DFT results

Task: estimate the PBE+D3(BJ) result for B6N5As (Amm2).
Answer: volume 10.0 Å³ per atom

Q: What does PET-OMat-S (machine-learned potential) give for Mg<sub>6</sub>CdFeO<sub>8</sub> (P4/mmm, tetragonal) (biaxially strained by -0.5% in the (001) plane)?
A: The volume is 10.4 Å³ per atom.

Q: What does GGA-PBE give for AgHfS<sub>2</sub> (R3m, rhombohedral)?
A: The volume is 19.4 Å³ per atom.

Task: estimate the GGA-PBE result for HfSnSi4Ge6 (C222).
Answer: volume 24.4 Å³ per atom

Q: What does PBE+D3(BJ) give for NbMoSe<sub>2</sub>S<sub>2</sub> (P3m1, trigonal) (P3m1 ordering, 40% unlike pairs)?
A: The volume is 19.1 Å³ per atom.

Q: What does r²SCAN give for ZnSnGe<sub>2</sub>O<sub>7</sub> (C2, monoclinic)?
A: The volume is 12.3 Å³ per atom.

Task: estimate the PET-OMAD-S (machine-learned potential) result for GeSn<sub>3</sub>O<sub>8</sub> (Pmmm, orthorhombic).
Answer: volume 11.5 Å³ per atom

Measurements on SrNbO3 (Pnma) find a volume of 13.07 Å³/atom (diffraction).
Q: What does PET-OMat-S (machine-learned potential) give for cubic perovskite SrNbO3 (Pm-3m)?
A: The volume is 13.7 Å³ per atom.